First-principles data

RuGe2 (space group I4/mmm); DFT (PBEsol); average volume per atom: 14.8 A^3/atom
YGaN2 (space group P3m1); DFT (PBEsol); average volume per atom: 14.6 A^3/atom
gamma-titanium aluminide, under biaxial strain of +3% in the (001) plane; DFT (PBEsol); average volume per atom: 16.1 A^3/atom
Ca3Ag (space group Pm-3m, No. 221); PET-OMAD-S (machine-learned potential); average volume per atom: 30.8 A^3/atom
Zr2Ni (space group I4/mcm, No. 140); EAM (force field); average volume per atom: 17.8 A^3/atom [measured: volume 18.47 Å³/atom (diffraction)]
hcp La (space group P63/mmc), -2.25% biaxial strain in the (10-10) plane; PET-MAD-S 1.6 (machine-learned potential); average volume per atom: 35.6 A^3/atom [measured: unstrained La (Fm-3m): volume 37.13 Å³/atom (diffraction)]
zirconium silicon telluride (space group P4/nmm, No. 129); DFT (PBEsol); average volume per atom: 20.8 A^3/atom [measured: volume 21.58 Å³/atom (diffraction)]
Rb2BrF (space group P4/mmm); DFT (PBE); average volume per atom: 35.5 A^3/atom
antifluorite Li2Te (space group Fm-3m), -1.2% uniaxial strain along [111]; PET-OMAD-S+D3(BJ) (machine-learned potential); average volume per atom: 20.7 A^3/atom [measured: unstrained Li2Te (Fm-3m): volume 22.93 Å³/atom (diffraction)]
RuMoCSi (space group P3m1, No. 156); r2SCAN meta-GGA; average volume per atom: 12.1 A^3/atom
hexagonal close-packed yttrium, under biaxial strain of +0.75% in the (11-20) plane; DFT (PBEsol); average volume per atom: 31.7 A^3/atom [measured: unstrained Y (P63/mmc): volume 33.18 Å³/atom (diffraction)]
NbSiC (space group P4/nmm, No. 129); PET-MAD-S 1.6 (machine-learned potential); average volume per atom: 12.0 A^3/atom
BeZnS2 (space group P3m1, No. 156), ε_[0001] = +1%, uniaxial; DFT (PBEsol); average volume per atom: 16.7 A^3/atom
GaF3 (space group R-3c); DFT (PBEsol); average volume per atom: 11.7 A^3/atom [measured: volume 11.77 Å³/atom (293 K, diffraction)]
MgCdZnS3 (space group P3m1, No. 156); DFT (PBEsol); average volume per atom: 22.1 A^3/atom
CaMg2As2 (space group P-3m1, No. 164); r2SCAN+D4; average volume per atom: 23.1 A^3/atom [measured: volume 23.26 Å³/atom (diffraction)]
Ir3Pt (space group P-6m2, No. 187); DFT-LDA; average volume per atom: 14.2 A^3/atom
rock-salt strontium oxide (space group Fm-3m, No. 225), at 3 GPa; PET-OMAD-S (machine-learned potential); average volume per atom: 16.3 A^3/atom [measured: SrO (Fm-3m) at ambient pressure: volume 17.01 Å³/atom (diffraction)]
SrSi (space group Cmcm); MACE-MPA-0 (machine-learned potential); average volume per atom: 27.4 A^3/atom [measured: volume 27.64 Å³/atom (diffraction)]
ditantalum silicide (space group I4/mcm, No. 140), at 8 GPa; r2SCAN meta-GGA; average volume per atom: 15.5 A^3/atom
B4 magnesium selenide, at 6 GPa; PET-OMat-S (machine-learned potential); average volume per atom: 24.2 A^3/atom
lead (space group Fm-3m, No. 225); DFT (PBE); average volume per atom: 31.9 A^3/atom [measured: volume 30.32 Å³/atom (diffraction)]
B1 titanium carbide, at 6 GPa; MACE-MPA-0 (machine-learned potential); average volume per atom: 10.0 A^3/atom [measured: TiC (Fm-3m) at ambient pressure: volume 10.13 Å³/atom (diffraction)]
ScTi3N4 (space group Pm-3m, No. 221); DFT (PBEsol); average volume per atom: 9.7 A^3/atom
tetragonal strontium carbide, ε_[110] = +1%, uniaxial; DFT (PBE); average volume per atom: 19.5 A^3/atom [measured: unstrained SrC2 (I4/mmm): volume 19.09 Å³/atom (diffraction)]
BaAg2As2 (space group I4/mmm, No. 139); DFT (PBEsol); average volume per atom: 22.5 A^3/atom [measured: volume 23.02 Å³/atom (295 K, diffraction)]
NaNCO (space group R3m, No. 160), under biaxial strain of +1.2% in the (0001) plane; MACE-MPA-0 (machine-learned potential); average volume per atom: 15.3 A^3/atom [measured: unstrained NaNCO (R3m): volume 13.93 Å³/atom (diffraction)]
cubic perovskite barium ruthenate; DFT (PBEsol); average volume per atom: 12.5 A^3/atom [measured: BaRuO3 (R-3m): volume 13.78 Å³/atom (diffraction)]
RuNi (space group R-3m, No. 166); optB86b-vdW; average volume per atom: 12.3 A^3/atom
hexagonal diamond silicon, under biaxial strain of +3% in the (0001) plane; spline MEAM (force field); average volume per atom: 21.0 A^3/atom [measured: unstrained Si (Fd-3m): volume 20.02 Å³/atom (298 K, diffraction)]
CoGa3 (space group P4/mmm, No. 123); DFT (PBEsol); average volume per atom: 14.4 A^3/atom [measured: CoGa3 (P42/mnm): volume 15.64 Å³/atom (diffraction)]
rock-salt rubidium bromide (space group Fm-3m, No. 225); DFT (PBEsol); average volume per atom: 40.2 A^3/atom [measured: volume 40.65 Å³/atom (diffraction)]